Task: estimate the r²SCAN result for AuPtPd [#129].
Answer: volume 15.9 Å³/atom

Q: What does r2SCAN+rVV10 give for Cu6Ni30Ta6NaTe6 [#65]?
A: The volume is 14.6 Å³/atom.

Task: estimate the r²SCAN result for full-Heusler AlFeCo2.
Answer: volume 11.3 Å³/atom

Q: What does r²SCAN give for Al3CdLiP4 [#215]?
A: The volume is 20.0 Å³/atom.

Q: What does r²SCAN give for Os4Mo5Ta7 [#215]?
A: The volume is 16.1 Å³/atom.

Task: estimate the r²SCAN result for PdCaO3 [#62].
Answer: volume 11.4 Å³/atom

Task: estimate the r2SCAN+rVV10 result for MnPo2 [#164].
Answer: volume 29.1 Å³/atom

Q: What does r2SCAN+rVV10 give for Ba6Ga2TeO12 [C2/m]?
A: The volume is 15.5 Å³/atom.

Task: estimate the r²SCAN result for Zr2Hf2O [#123].
Answer: volume 18.5 Å³/atom

Q: What does r2SCANh give for Cu12Cd6Sb2Si5Te11S12 [P1]?
A: The volume is 23.6 Å³/atom.

Q: What does r2SCAN+rVV10 give for Cd6Te5S [#8]?
A: The volume is 32.8 Å³/atom.

Q: What does r²SCAN give for zinc sulfide [#136]?
A: The volume is 20.6 Å³/atom.
Experimentally, ZnS (P63mc) has a volume of 19.81 Å³/atom (diffraction).